First-principles data

Crystal & Symmetry & Case & experimental value & Functional & Volume [Å³ per atom] \\
\hline
CoNi$_3$Cu$_2$Sn$_2$ & Fmmm, #69 & under 1.5 GPa pressure & - & r²SCAN & 12.8 \\
TiIrRuCu & Pmmm, #47 & - & - & r²SCAN & 13.5 \\
Sr2WAlO6 & Fm-3m & - & - & GGA-PBEsol & 11.5 \\
HfNb$_2$N & P4/nmm, #129 & under biaxial strain of +2% in the (001) plane & - & r²SCAN & 15.4 \\
LaNi$_4$Cu & F$\bar{4}$3m, #216 & - & - & DFT-LDA & 13.3 \\
HfPdSi & Pnma & - & volume = 16.05 Å³/atom (diffraction) & GGA-PBEsol & 15.7 \\
TiVWN$_3$ & P$\bar{6}$, #174 & - & - & MS-B86bl & 9.5 \\
Al2TaAsO8 & Cmmm & - & - & HISS & 9.4 \\
TiRhAl$_6$ & P4/mmm, #123 & - & - & HSE & 14.9 \\
InScCu$_2$O$_2$Te$_2$ & P4mm, #99 & under 5 GPa pressure & - & HSE & 16.6 \\
Rb$_3$TeF & Pm$\bar{3}$m, #221 & under biaxial strain of +2% in the (001) plane & - & DFT-LDA & 31.6 \\
BaCaBi$_2$O$_4$I$_2$ & Amm2, #38 & under biaxial strain of +2% in the (001) plane & - & r²SCAN & 24.1 \\